Calculated properties

crystal; symmetry; case; functional; remark; result; experiment
FeSi-type GeRu; -; uniaxially strained by -1% along [001]; PBEsol; -; lowest optical phonon frequency at Γ (imaginary shown as negative) 116.5 cm⁻¹; -
C40 tantalum digermanide; -; -; TM; -; density of electronic states g(E) within roughly 0.2 eV on either side of the Fermi level 0.371 states/eV per atom; -
In3P2Sb; #119; -; PBEsol; -; "lowest optical phonon frequency at Γ (imaginary shown as negative) 39.95 cm⁻¹; average lattice thermal conductivity at room temperature 12.30 W/(m·K); phonon thermal conductivity κph in the plane normal to c at room temperature 14.25 W/(m·K); isotropic average of the lattice thermal conductivity tensor at room temperature in the absence of isotopic disorder 12.35 W/(m·K)"; -
InGa2Al2As5; I-4m2; -; HSE06; -; V/N 24.0 Å³ per atom; -
Hg2SSe; P3m1; -; PBEsol; -; formation energy per atom -0.19 eV atom⁻¹; -
GaSn intermetallic; #12; -; PBEsol; -; V/N 22.7 Å³ per atom; -
Mg2PtRhCu4; I4/mmm; -; r2SCAN; -; "theoretical density 9.316 g/cm^3; avg. NN distance rNN 2.639 Å; a 5.278 Å; c 7.689 Å; mean separation ⟨d⟩ between rhodium and its 12 closest neighbors 2.666 Å; mean separation ⟨d⟩ between platinum and its 12 closest neighbors 2.666 Å"; -
Ca2MgSe3 (calcium magnesium selenide); #164; -; HLE17; -; directionally averaged hole effective mass (harmonic mean) 0.554 m_0; -
BaAu2SnS4 (barium gold tin sulfide); #23; -; r2SCAN; -; lowest optical phonon frequency at Γ (imaginary shown as negative) 39.53 cm⁻¹; -
Bi3Mn6SSe2; #12; -; SevenNet-l3i5 (machine-learned potential); not the ground state; formation energy per atom -0.01 eV atom⁻¹; -
MnFeAl intermetallic; #42; -; PET-OMat-S (machine-learned potential); doubtful: the cell and its end members may not have kept one structure; ΔE_mix vs. I4/mmm Mn2Al and I4/mmm Fe2Al 52.35 meV atom⁻¹; -
Cu2InGaTe4; I-4; +0.75% biaxial strain in the (110) plane; HSE06; -; computed energy gap 1.12 eV; Cu2InGaTe4 (alloy, I-42d): band gap 1.27 eV (film, optical absorption)
Ti3Ge (titanium germanide); #139; -; PET-OMat-S (machine-learned potential); -; V/N 16.2 Å³ per atom; -
MgGa5 intermetallic; #189; -; r2SCAN; -; V/N 18.2 Å³ per atom; -
rock-salt niobium carbide; #225; +2% (110) biaxial strain, out-of-plane dimension fixed; PBEsol; -; "e-ph coupling constant 0.953; electronic mean free path at room temperature 3.207 nm"; unstrained NbC (Fm-3m): electron–phonon coupling constant 0.72
YHfNi intermetallic; #129; -; HSE06; -; density of electronic states g(E) within roughly 0.2 eV on either side of the Fermi level 0.818 states/eV per atom; -
IrAgCu3 intermetallic; #8; +3.6% (001) biaxial strain, out-of-plane dimension fixed; PET-OMAD-S (machine-learned potential); without LO-TO splitting; highest phonon wavenumber at q = 0 (without LO–TO splitting) 222 cm⁻¹; -
SiSSe; Cc; -; HSE12s; -; computed smallest direct gap 3.898 eV; -
IO6PbSc; #149; -; MACE-MPA-0 (machine-learned potential); -; lowest optical phonon frequency at Γ (imaginary shown as negative) 66.65 cm⁻¹; -
ScInGaN3 (scandium indium gallium nitride); #156; uniaxially strained by +0.75% along [0001]; MACE-MPA-0 (machine-learned potential); -; "strain energy per atom 0.633 meV atom⁻¹; longitudinal stress in uniaxial tension (+) or compression (−) 2.397 GPa"; -
Ba2Mg2Bi2O; P63/mmc; -; r2SCAN; -; directionally averaged hole effective mass (harmonic mean) 0.185 m_0; -
Pb5CdSe6; C2/m; -; PBEsol; doubtful; electron band mass 0.17 m_0; -
PtNi2Ga intermetallic; #123; -; r2SCAN; -; lowest optical phonon frequency at Γ (imaginary shown as negative) 114.8 cm⁻¹; -
As5GaSb4; #8; -; PBEsol; -; lowest optical phonon frequency at Γ (imaginary shown as negative) 21.82 cm⁻¹; -